Crystal & Space group & Theory & Mean atomic volume [Å³ per atom] & lab value \\
\hline
Fe1 Hf2 Te2 & R3m, #160 & r2SCAN+rVV10 & 24.5 & - \\
Cd2 Hg1 Zr1 & Cmcm, #63 & DFT-PBE & 21.4 & - \\
Hg1 N2 Th2 & I4/mmm, #139 & DFT-r2SCAN & 21.7 & - \\
Cd1 Cl3 Cs1 & P6$_3$/mmc, #194 & r2SCAN+rVV10 & 29.3 & Cd1 Cl3 Cs1 (Pm-3m): volume = 28.12 Å³/atom (diffraction) \\
Li1 S2 Tm1 & P4/mmm, #123 & DFT-r2SCAN & 19.4 & - \\
Au1 Hf2 Pt5 & P$\bar{6}$2m, #189 & DFT-r2SCAN & 16.4 & - \\
PtIrCl7F & C2 & r2SCAN+rVV10 & 23.2 & - \\
In1 Li1 O8 Te2 & C2/c, #15 & DFT-r2SCAN & 11.6 & - \\
Al2 Mg1 Te4 & R$\bar{3}$m, #166 & vdW-DF3-opt2 & 31.0 & - \\
Al2 Ge1 Si1 Tc2 & P4mm, #99 & DFT-r2SCAN & 13.7 & - \\
half-Heusler ZrNiSn & F$\bar{4}$3m, #216 & DFT-r2SCAN & 19.1 & volume = 18.91 Å³/atom (diffraction) \\
Mg1 Na3 S1 Sb1 & P4/nmm, #129 & r2SCAN+rVV10 & 25.5 & - \\